{"compound": "MoNbSe₂Te₂", "system": "ultrathin sheet, +1.5% equibiaxial in-plane strain", "method": "r²SCAN+rVV10", "remark": "doubtful", "work function φ [eV]": 5.11}
{"compound": "Fe2Co2Pd", "space_group": "I4mm", "system": "+0.75% biaxial strain in the (100) plane", "method": "EAM (force field)", "volume [A^3/atom]": 12.0}
{"compound": "TiZrBa₂O₆", "space_group": "P4/mmm", "system": "-0.8% biaxial strain parallel to (110)", "method": "SevenNet-0+D3(BJ) (machine-learned potential)", "energy difference ΔE with respect to the unstrained lattice [meV per atom]": 1.901, "average in-plane normal stress (+ tensile, − compressive) [GPa]": -2.768}
{"compound": "Al₄AsSb₃", "space_group": "R3m", "system": "+1% biaxial strain parallel to (0001)", "method": "DFT-PBEsol", "lowest zone-centre optic mode frequency (negative when imaginary) [cm-1]": 42.25}
{"compound": "B20 OsSi", "method": "DFT-PBE", "G_Hill [GPa]": 94.76, "E_VRH [GPa]": 249.0, "C11 [GPa]": 284.5, "C12 [GPa]": 192.2, "C44 [GPa]": 152.7}
{"compound": "GaScN2", "space_group": "P4/mmm", "method": "DFT (LDA)", "volume [A^3/atom]": 10.2}
{"compound": "hcp Sc", "space_group": "P6₃/mmc", "method": "DFT (r2SCAN)", "electronic DOS in a window of about ±0.2 eV centered on the Fermi energy [states/eV per atom]": 1.927, "Fermi velocity averaged over the Fermi surface [10⁵ m/s]": 2.372}
{"compound": "In₃PSb₂", "space_group": "Fmm2", "method": "SCAN", "calculated band gap [eV]": 0.00}
{"compound": "RuEuSi", "space_group": "Pnma", "method": "PBE+U", "volume [A^3/atom]": 19.2}
{"compound": "Pt₂Co₃Mo₅", "space_group": "P4/mmm", "method": "MACE-MPA-0 (machine-learned potential)", "C44 [GPa]": 140.7}
{"compound": "NiCuAl2", "space_group": "P4/mmm", "system": "+1% biaxial strain in the (100) plane, other dimensions held", "method": "revPBE", "electronic DOS in a window of about ±0.2 eV centered on the Fermi energy [states/eV per atom]": 0.225, "Fermi velocity averaged over the Fermi surface [10⁵ m/s]": 9.198}
{"compound": "Ca2TiGeN4", "space_group": "I-4", "method": "DFT-PBEsol", "a [Å]": 5.373, "lattice constant c [Å]": 7.593, "ρ [g/cm3]": 3.890, "average nearest-neighbor distance ⟨d_NN⟩ [Å]": 2.011, "d_min(Ti–first shell) [Å]": 1.916, "longest center-to-vertex distance in the Ti coordination polyhedron [Å]": 1.916}
{"compound": "smithsonite (ZnCO₃)", "system": "+2.25% biaxial strain parallel to (0001)", "method": "DFT-PBE", "electron band mass [mₑ]": 0.65}
{"compound": "CePdSn", "space_group": "F-43m", "method": "DFT-PBEsol", "VRH Poisson's ratio": 0.336, "polycrystalline P-wave velocity [km s⁻¹]": 4.112, "polycrystalline transverse sound velocity [km s⁻¹]": 2.042, "Debye temperature Θ_D from the average sound velocity [K]": 235.9}
{"compound": "SiCO₄", "space_group": "P2", "system": "+4.5% biaxial strain parallel to (001)", "method": "SevenNet-0 (machine-learned potential)", "energy difference ΔE with respect to the unstrained lattice [meV per atom]": 21.14, "average in-plane normal stress (+ tensile, − compressive) [GPa]": 7.294}
{"compound": "quartz (SiO₂)", "space_group": "P3₂21", "method": "hybrid DFT (HSE06)", "calculated band gap [eV]": 7.52, "observed": "band gap 9.0 eV (quartz, approximate)"}
{"compound": "Ga₂InAs₂Sb", "space_group": "P3m1", "system": "+2.4% axial strain in the [11̄00] direction", "method": "DFT-PBEsol", "average lateral strain [%]": -0.625}
{"compound": "soda niter (NaNO₃)", "method": "PBE+D3", "volume [A^3/atom]": 12.4, "observed": "volume 12.48 Å³/atom (293 K, diffraction)"}
{"compound": "Sn₂CuAg₂Ni₃", "space_group": "Pm", "system": "+1.5% biaxial strain in (010), no Poisson relaxation", "method": "RPBE", "electronic DOS in a window of about ±0.2 eV centered on the Fermi energy [states/eV per atom]": 0.509}
{"compound": "Ca₂KRbF₆", "space_group": "Fm3̄m", "system": "+2% axial strain in the [001] direction", "method": "r²SCAN+D4", "electron band mass [mₑ]": 0.54}
{"compound": "TaCoSi₂", "space_group": "Pmmm", "method": "PET-OMat-S (machine-learned potential)", "G_Hill [GPa]": 41.08, "E_VRH [GPa]": 114.3, "VRH Poisson's ratio": 0.392, "polycrystalline P-wave velocity [km s⁻¹]": 5.008, "polycrystalline transverse sound velocity [km s⁻¹]": 2.112, "Debye temperature Θ_D from the average sound velocity [K]": 299.8}
{"compound": "Au₇InO₄", "space_group": "C2/m", "method": "DFT-PBE", "volume [A^3/atom]": 19.3}
{"compound": "W₂ZnCdO₈", "space_group": "P2", "method": "DFT-PBEsol", "remark": "without LO-TO splitting", "top zone-centre optical mode [cm-1]": 876}
{"compound": "Ga₂NAs", "space_group": "P3m1", "method": "hybrid DFT (HSE06)", "calculated band gap [eV]": 0.00}